Ag2Ni3Y [P6/mmm] by SevenNet-l3i5 (machine-learned potential) => atomic volume 16.4 Å³/atom
L12-ordered CoNi3 by r2SCAN (remark: doubtful: the cells may be in different spin or electronic states, so their differences needn't come from the stated change) => atomic volume 10.6 Å³/atom
Mo3S5Te [Cm] by HSE06+D3(BJ) => atomic volume 17.7 Å³/atom
Pt6MgAl [Fm-3m] by r2SCAN => atomic volume 14.9 Å³/atom
SnSi7 [Pmm2] by PET-OMAD-S (machine-learned potential) => atomic volume 21.5 Å³/atom
PdPtSr2 [Fm-3m] by OFR2 => atomic volume 24.3 Å³/atom
InAl2AsP2 [P3m1] by LDA => atomic volume 22.3 Å³/atom
AuCuY2 [Fm-3m] by r2SCAN => atomic volume 22.0 Å³/atom
AgCsI2 [P4/nmm] by PBEsol => atomic volume 40.5 Å³/atom
ZnCoMn2 [P4mm] by PET-OMat-S (machine-learned potential) => atomic volume 12.3 Å³/atom
AlAuS2 [P6_3/mmc] by mBEEF => atomic volume 19.4 Å³/atom
CdCuOS [P4/nmm], -1.5% biaxial strain in the (100) plane by PBEsol => atomic volume 15.5 Å³/atom
Mg6SO3Se2 [P1], (100) plane strained biaxially by +3% by PBEsol => atomic volume 17.8 Å³/atom
CoTeI [Pmmn], 1 GPa by LDA => atomic volume 24.2 Å³/atom
AlGaNP [P3m1], 4.5 GPa by LAK => atomic volume 15.3 Å³/atom
Zn3Se2Te [P3m1] by r2SCAN+SOC => atomic volume 24.7 Å³/atom
Ga3BP3Bi [Amm2] by r2SCAN => atomic volume 20.3 Å³/atom
Zn2MgO3 [P3m1], (0001) plane strained biaxially by +1.5% by r2SCAN => atomic volume 12.1 Å³/atom
MnNbPt2 [P4/mmm] by LDA => atomic volume 14.3 Å³/atom
Al2Be2Si2P3N3 [P1] by optPBE-vdW => atomic volume 13.0 Å³/atom
PbIr [P6_3/mmc] by rev-vdW-DF2 => atomic volume 22.1 Å³/atom [experiment: volume = 19.21 Å³/atom (diffraction)]
Ti4N [Pm-3m] by PBEsol => atomic volume 14.0 Å³/atom
In2La4CaSrN2 [I4/mmm], +2.4% uniaxial strain parallel to [110] by PBEsol => atomic volume 26.2 Å³/atom
AlCo3W2 [Cmmm] by EAM (force field) => atomic volume 13.7 Å³/atom